We ran r2SCAN meta-GGA on Nd2CuSn6 [Cmmm] and found that its volume is 25.9 Å^3/atom.

When a neutral V_C center in orthorhombic Hf₂TaC₃ [Pnma, #62] is calculated with r2SCAN meta-GGA, the change in total cell magnetization due to one vacancy is 0.00 μ_B.

We ran derived from HSE06, and from the study of doping limits (r2SCAN+rVV10, against HSE06's band edges) on AgHg2AlTe4 [I-42m] and found that its energy difference between the n-type and p-type doping limits is 0.54 eV.

When HfTaSe [P4/nmm] is calculated with rev-vdW-DF2, the volume is 19.7 Å^3/atom.

We ran r2SCAN meta-GGA on hexagonal Hf₅Ga₃ [P6₃/mcm, #193] and found that its formation energy per atom is -0.51 eV/atom. When it is measured, the formation enthalpy is -360 kJ/mol (give or take 0.022, by direct synthesis calorimetry).

When monoclinic NiCrTe₄ [C2/m, #12] is calculated with r2SCAN+rVV10, the formation energy per atom is -0.27 eV/atom.

When rhombohedral Fe₃Rh₂Ga₃ [R3m, #160] is calculated with r2SCAN meta-GGA, the mass density is 9.24 g/cm^3, the signed distance to the hull of all other phases (positive above) is 127 meV/atom, the cohesive energy is 4.47 eV/atom and the DOS at E_F is 0.61 per eV per atom.

When cubic Ti₄Hg₂N [Fd-3m, #227] is calculated with r2SCAN+rVV10, the theoretical band gap E_g is 0.00 eV.

When hexagonal barium cobaltate is calculated with r2SCAN+U, the mass density is 6.13 g/cm^3 and the signed distance to the hull of all other phases (positive above) is -28 meV/atom. As measured, it has a density of 6.1 g/cm³ (BaNiO3 type).

When triclinic Ag₁₆PdIn₁₅Te₂₄Se₈ [P1, #1] is calculated with r2SCAN+rVV10, the formation energy per atom is -0.33 eV/atom.

When the (10-10) C14 Laves phase ZrTc₂ surface is calculated with DFT (PBEsol), the surface energy is 2.66 J/m².

We ran HSE06 hybrid DFT on hexagonal BaSm₄Si₃O₁₂Se [P-6, #174] (remark: 4f levels left out) and found that its theoretical minimum direct band gap is 3.56 eV and its theoretical E_g (with SOC) is 3.52 eV.

We ran r2SCAN meta-GGA on orthorhombic Mn₃Zn₅ [Cmmm, #65] and found that its volume is 14.1 Å^3/atom.

We ran r2SCAN meta-GGA on orthorhombic TbPt₂Al [Pnma, #62] and found that its volume is 18.5 Å^3/atom.

We ran r2SCAN meta-GGA on a dilute In solute in HfZr2N3 [P-3m1] and found that its ΔH_sol(In on Hf site) is 2.19 eV, its solution energy of In on the Hf site at saturation is 2.19 eV and its In_Hf defect relaxation volume ΔV_rel is 2.7 Å3.

We ran r2SCAN meta-GGA on the (101) Ruddlesden-Popper Sr₃Fe₂O₆ surface [I4/mmm, #139] and found that its non-dissociative H₂ adsorption energy with the r2SCAN functional is -0.13 eV.

We ran r2SCAN meta-GGA on the (0001) hexagonal Y₄SnN₃ surface [P6₃/mmc, #194] (remark: on the Y side of (0001), nearest to Y) and found that its E_a(H₂(g) dissociative adsorption, r2SCAN) is 0.138 eV and its H₂ dissociation TS energy (r2SCAN) is 0.14 eV.

We ran HSE06 hybrid DFT on NiAl15Sn8O32 [P1] and found that its theoretical band gap E_g is 1.87 eV.

We ran r2SCAN meta-GGA on Cu3Au-type Mn₃Sb and found that its total magnetic moment per atom is 0.80 μB/atom.

We ran r2SCAN meta-GGA on corundum-type Mg₄Nb₂O₉ and found that its mass density is 4.41 g/cm^3, its signed distance to the hull of all other phases (positive above) is -15 meV/atom and its cohesive energy is 6.01 eV/atom.

When monoclinic Sc₃SbTe₃ [P2₁/m, #11] is calculated with r2SCAN+rVV10, the total magnetic moment per atom is 0.00 μB/atom.

When the (01-12) surface of Sc3Hf5N8 [R-3m] is calculated with r2SCAN meta-GGA (remark: on the ScHf3N4 side of (01−12), O next to Hf, H to Hf and N), the H₂O dissociation barrier relative to the adsorbed molecule at the r2SCAN level is 0.20 eV and the H₂O dissociation TS energy (r2SCAN) is -0.514 eV.

We ran the study of a defect (r2SCAN+rVV10, along one configuration coordinate) on an In_As center in realgar (arsenic(II) sulfide) and found that its FWHM of the defect emission band at 300 K is 0.31 eV and its defect Huang-Rhys factor S is 24.7.

We ran RPBE on the (101) surface of TiCoSi [Pnma] and found that its RPBE E_ads(NH₃, molecular) is -0.91 eV.